Computed values

Calculations on IrLaNaSr2 in P4/mmm, #123 with r²SCAN-L yield a volume per atom of 40.5 Å3/atom.
Calculations on CaF2-type CoSi2 with LDA yield a volume per atom of 12.3 Å3/atom. When it is measured, the volume is 12.87 Å³/atom (diffraction).
Calculations on Ga2CuPd4Y in P4/mmm, #123 with PBEsol yield a volume per atom of 15.4 Å3/atom.
With SevenNet-0 (machine-learned potential), we obtain for GaAu2Sr in R-3m, #166 a volume per atom of 24.4 Å3/atom.